DFT results

Bi4InSbTe9 (Cm) by PBE+D3(BJ) (remark: doubtful: the gap is so narrow that the bands may be crossed or inverted) → theoretical band gap 0.04 eV
PtCo3GeSi3 (R3, rhombohedral) by DFT-PBE → density of states within about 0.4 eV of the Fermi level 0.395 states/eV per atom
ordered Ta0.5Nb0.5N (Pmma, orthorhombic) by DFT-PBEsol → lattice constant a 5.533 Å, lattice constant b 2.952 Å, lattice constant c 5.113 Å
PtAg (P4/mmm, tetragonal) by r²SCAN+rVV10 (remark: doubtful) → density of states within about 0.4 eV of the Fermi level 0.570 states/eV per atom
SnCo2V2Si (P-4m2, tetragonal) by DFT-PBE (remark: doubtful) → static dielectric constant 48.8
Pd2AgSn2 (P3m1) by PET-OMat-S (machine-learned potential) → bulk modulus 96 GPa
ordered WS0.25Se1.75 (Cm, monoclinic), ultrathin sheet, 1L by r²SCAN+D3(BJ) → formation energy -0.57 eV per atom
rhombohedral Bi2Te3 (R-3m), sheet, 1 layer by DFT-PBEsol → ionization energy 5.42 eV; vs experimental value: Bi2Te3 (R-3m): ionisation energy = 5.3 eV (photoemission threshold)
In4Ga4SbAs3Bi4 (R3m) by optB88-vdW → density of states within about 0.4 eV of the Fermi level 0.138 states/eV per atom
ZnGeCl6, ultrathin sheet by HSE06@PBE → electron affinity 4.91 eV
(11-20) SnPbSSe surface (P3m1, trigonal), slab thickness = 8.2 Å by DFT-PBEsol → ionization energy 4.48 eV
RuW (R-3m, rhombohedral) by DFT-PBE → theoretical band gap 0.00 eV; vs experimental value: RuW (phase not stated): band gap = 0 eV (a metal, no gap)
(100) PtTiSi2 surface (Pmn2_1, orthorhombic), slab thickness = 4.0 Å by DFT (LDA) (remark: doubtful: it includes the strain energy of another functional's geometry) → surface energy 1.53 J/m²
ordered Mg0.5Zn0.5O (P-4m2, tetragonal) by DFT (LDA) → bulk modulus 145 GPa
potassium (Fm-3m, cubic), H_i^0, 27 atoms per supercell by DFT-PBEsol → largest shift of a host atom 0.280 Å
ordered MoSe1.5Te0.5 (P3m1, trigonal), Bi_Se (site 2 of 3), 1 out of 12 by PBE+D3(BJ) → lattice constant a 3.346 Å, lattice constant c 13.04 Å, mean distance from the doped site to its 3 nearest neighbours 2.843 Å, change in volume per atom 1.536 %
Al3Cu4Ag3 (P3m1, trigonal) by RPBE → density of states within about 0.4 eV of the Fermi level 0.250 states/eV per atom
cesium niobate (Pm-3m, cubic) by DFT-r2SCAN → lattice constant a 4.123 Å, density 6.487 g/cm³, mean distance to the nearest neighbour 2.232 Å, mean distance from Nb to its 6 nearest neighbours 2.061 Å
Sb2Se2Te (R3m), sheet, 3 layers by r²SCAN+D3(BJ) (remark: doubtful) → electron affinity 5.33 eV
TiB (Pnma) by MACE-MPA-0 (machine-learned potential) → volume 10.5 Å³ per atom; vs experimental value: volume = 10.67 Å³/atom (diffraction)
ZnBe3S2Te2 (R3m, rhombohedral) by DFT-PBE → bulk modulus 65 GPa
TaC, (001) film, about 9 Å thick, with Zr for the outermost Ta by DFT-PBEsol → work function 3.24 eV
zinc blende Sn0.5Ge0.5 by DFT (LDA) → density of states within about 0.4 eV of the Fermi level 0.043 states/eV per atom, shear modulus (Hill average) 37.32 GPa, Young's modulus (Hill average) 91.56 GPa, elastic constant C11 92.03 GPa, elastic constant C12 37.76 GPa, elastic constant C44 46.20 GPa
In4TeSeS2 (Pm, monoclinic) by rev-vdW-DF2 → hole mass (harmonic mean over directions) 0.143 m_e